{"compound": "NiAs-type IrSn", "space_group": "P6_3/mmc", "system": "1.5 GPa", "method": "GAM", "wavenumber of the lowest-lying optical phonon at the Brillouin zone centre (negative if imaginary) [cm-1]": 104.2}
{"compound": "Ge1 Si1 Sn2", "space_group": "Pmm2", "method": "PET-OMat-S (machine-learned potential)", "isotropic shear modulus μ (Hill approximation) [GPa]": 28.42, "Young's modulus E in the Hill approximation [GPa]": 71.18, "νH": 0.252, "theoretical Vickers hardness (Hv, empirical model) [GPa]": 4.291, "vL (polycrystal) [km/s]": 4.200, "aggregate shear-wave velocity VS [km/s]": 2.417}
{"compound": "Ca1 Ga1 Si1 Zn2", "space_group": "I4mm", "system": "same cell size and shape as SrZn2GaSi", "method": "DFT-PBEsol", "average nearest-neighbor distance ⟨dNN⟩ [Å]": 2.631, "mean distance d_avg of the 16 nearest atoms from the Ca site [Å]": 3.307}
{"compound": "As2 W1", "space_group": "C2/m", "system": "+3% uniaxial strain parallel to [010]", "method": "DFT (r2SCAN)", "remark": "without LO-TO splitting", "highest Γ-point phonon frequency [cm-1]": 286}
{"compound": "Hf1 Sn1 Ta1 Ti1", "space_group": "P4mm", "method": "DFT-PBEsol", "direction-averaged resistivity scaling figure of merit (ρ0λ) [10⁻¹⁶ Ω m²]": 14.19, "ρ0λ within the basal plane [10⁻¹⁶ Ω m²]": 14.10, "bulk resistivity × MFP, c direction [10⁻¹⁶ Ω m²]": 14.37, "νH": 0.317, "vL (polycrystal) [km/s]": 4.281, "aggregate shear-wave velocity VS [km/s]": 2.217}
{"compound": "Ca1 Ge2 S3 Sr1 Te1", "space_group": "Pm", "method": "MS-B86bl", "ΔEf [eV per atom]": -0.97}
{"compound": "Pb2 S1 Se2 Zn1", "space_group": "Imm2", "method": "hybrid DFT (HSE06)", "ΔEf [eV per atom]": -0.52}
{"compound": "Sn5Se3Te2", "space_group": "C2/m", "method": "DFT-PBEsol", "volume [Å³/atom]": 28.1}
{"compound": "As4 Nb1 Ta1", "space_group": "Cm", "method": "WC", "ΔEf [eV per atom]": -0.55}
{"compound": "Ir5CuAl4", "space_group": "P4/mmm", "system": "on the lattice of Ni5CuAl4", "method": "DFT (r2SCAN)", "resistivity ρ at 300 K [uOhm cm]": 4.0}
{"compound": "rhombohedral LaFeO3", "system": "7.5 GPa", "method": "hybrid DFT (HSE06)", "largest local magnetic moment (spin contribution) [μB]": 4.160, "measured": "LaFeO3 (orthorhombic perovskite, Pnma) at ambient pressure: ordered moment 4.6 μB (for Fe)"}
{"compound": "Mg1 S1 Te4 Zn4", "space_group": "I-4", "method": "hybrid DFT (HSE06)", "ΔEf [eV per atom]": -0.74}
{"compound": "Cr1 Nb1 O6 Sr2", "space_group": "C2/m", "system": "6 GPa", "method": "MACE-MPA-0 (machine-learned potential)", "remark": "not the ground state", "volume [Å³/atom]": 12.4}
{"compound": "Pb4 Se4 Te1 Zn1", "space_group": "I4/m", "method": "PET-OMAD-S (machine-learned potential)", "bulk modulus K [GPa]": 45}
{"compound": "Na1 Rb1 S4 Sb2", "space_group": "C2", "method": "MS2", "remark": "doubtful: it includes the strain energy of another functional's geometry", "ΔEf [eV per atom]": -0.72}
{"compound": "Ca1 Mg1 S2", "space_group": "Cmcm", "method": "revTPSS", "volume [Å³/atom]": 22.4}